Calculated properties

Formula & Space group & Theory & Remark & Result & experiment \\
\hline
ZnTe (zinc telluride) & - & SevenNet-l3i5 (machine-learned potential) & - & G_Hill 19.30 GPa; Hill-averaged Young's modulus 50.72 GPa; elastic stiffness c11 59.88 GPa; elastic stiffness c12 38.22 GPa; elastic stiffness c44 28.40 GPa & shear modulus 23.4 GPa, Young's modulus 61 GPa (literature aggregate value), C11 71.3 GPa (300 K), C12 40.78 GPa (cubic, single crystal, 298 K, constant E), C44 31.2 GPa (cubic) \\
rhombohedral Ag6SiMoO8 & R3, #146 & PET-OMat-S (machine-learned potential) & - & G_Hill 11.48 GPa; Hill-averaged Young's modulus 31.78 GPa; elastic stiffness c11 54.63 GPa; elastic stiffness c12 31.42 GPa; elastic stiffness c13 48.66 GPa; elastic stiffness c33 81.51 GPa & - \\
fcc Fe & Fm-3m & EAM (force field) & doubtful: the cell is unstable against strain in DFT & G_Hill 28.68 GPa; Hill-averaged Young's modulus 78.59 GPa; elastic stiffness c11 105.5 GPa; elastic stiffness c12 98.75 GPa; elastic stiffness c44 80.00 GPa & Young's modulus 120 GPa (austenite (fcc), 1185 K, dynamic technique), C11 154 GPa (fcc, 1428 K), C12 122 GPa (γ (fcc), single crystal, 1428 K, adiabatic, approximate), C44 77 GPa (fcc, 1428 K); Fe (alpha, bcc, Im-3m): shear modulus 80.26 GPa \\
orthorhombic NbReMo2Se8 & Imm2, #44 & optB88-vdW & - & G_Hill 28.71 GPa; Hill-averaged Young's modulus 71.49 GPa; ν_VRH 0.245 & - \\
BN & F-43m & MACE-MPA-0 (machine-learned potential) & - & G_Hill 307.0 GPa; Hill-averaged Young's modulus 713.0 GPa; elastic stiffness c11 682.0 GPa; elastic stiffness c12 184.8 GPa; elastic stiffness c44 353.6 GPa; ν_VRH 0.161 & shear modulus 405 GPa (cubic, polycrystal, 298 K), Young's modulus 890 GPa (cubic, polycrystal, sintered single-phase compact), C11 820 GPa (cubic (c-BN)), C12 190 GPa (cubic (c-BN)), C44 480 GPa (cubic), Poisson's ratio 0.15 (cubic) \\
rock salt tin selenide & Fm-3m, #225 & LDA & - & G_Hill 36.44 GPa; Hill-averaged Young's modulus 90.82 GPa; elastic stiffness c11 157.5 GPa; elastic stiffness c12 10.73 GPa; elastic stiffness c44 21.86 GPa; ν_VRH 0.246 & SnSe (Pnma): Young's modulus 26.4 GPa (ultrasonic pulse echo); SnSe (α, Pnma): shear modulus 16 GPa, Poisson's ratio 0.22 \\
YScN2 & P4/mmm & PBE & - & G_Hill 133.3 GPa; Hill-averaged Young's modulus 319.0 GPa; elastic stiffness c11 353.2 GPa; elastic stiffness c12 78.28 GPa; elastic stiffness c13 91.05 GPa; elastic stiffness c33 349.6 GPa & - \\
hexagonal CrFeB4 & P-6m2, #187 & PET-OMat-S (machine-learned potential) & - & G_Hill 196.7 GPa; Hill-averaged Young's modulus 472.1 GPa; elastic stiffness c11 428.8 GPa; elastic stiffness c12 171.5 GPa; elastic stiffness c13 104.5 GPa; elastic stiffness c33 790.1 GPa & - \\
trigonal LaZrTaO6 & P312, #149 & PET-OMat-S (machine-learned potential) & - & G_Hill 53.71 GPa; Hill-averaged Young's modulus 141.9 GPa; elastic stiffness c11 256.4 GPa; elastic stiffness c12 129.5 GPa; elastic stiffness c13 87.31 GPa; elastic stiffness c33 143.8 GPa & - \\
tetragonal SrCdPF & P4/nmm, #129 & rVV10 & - & G_Hill 27.89 GPa; Hill-averaged Young's modulus 71.51 GPa; elastic stiffness c11 118.0 GPa; elastic stiffness c12 24.34 GPa; elastic stiffness c13 36.42 GPa & - \\
InAl3O6 & R-3 & PBE & - & G_Hill 101.4 GPa; Hill-averaged Young's modulus 260.8 GPa; elastic stiffness c11 378.2 GPa; elastic stiffness c12 152.5 GPa; elastic stiffness c13 104.0 GPa & - \\
Ir3Co2Al5 & C2/m & PET-OMat-S (machine-learned potential) & - & G_Hill 91.54 GPa; Hill-averaged Young's modulus 238.9 GPa; ν_VRH 0.305; speed of sound (longitudinal, polycrystalline) 5.544 km/s; transverse elastic wave velocity in the polycrystal 2.937 km/s; Debye temperature derived from elastic moduli 415.9 K & - \\
cubic V4AlTe8 & F-43m, #216 & SevenNet-l3i5 (machine-learned potential) & - & G_Hill 19.22 GPa; Hill-averaged Young's modulus 50.11 GPa; elastic stiffness c11 61.19 GPa; elastic stiffness c12 33.32 GPa; elastic stiffness c44 23.83 GPa & - \\
monoclinic FeAlN2O8 & C2, #5 & SevenNet-l3i5 (machine-learned potential) & - & G_Hill 17.48 GPa; Hill-averaged Young's modulus 47.63 GPa & - \\
monoclinic Y2HfZrO7 & Cm, #8 & MACE-MPA-0 (machine-learned potential) & - & G_Hill 28.52 GPa; Hill-averaged Young's modulus 78.17 GPa; ν_VRH 0.371; speed of sound (longitudinal, polycrystalline) 5.246 km/s; transverse elastic wave velocity in the polycrystal 2.378 km/s; Debye temperature derived from elastic moduli 312.0 K & - \\
L12 NbCo3 & - & PET-OMat-S (machine-learned potential) & - & G_Hill 109.0 GPa; Hill-averaged Young's modulus 276.7 GPa; elastic stiffness c11 291.5 GPa; elastic stiffness c12 153.8 GPa; elastic stiffness c44 148.4 GPa & - \\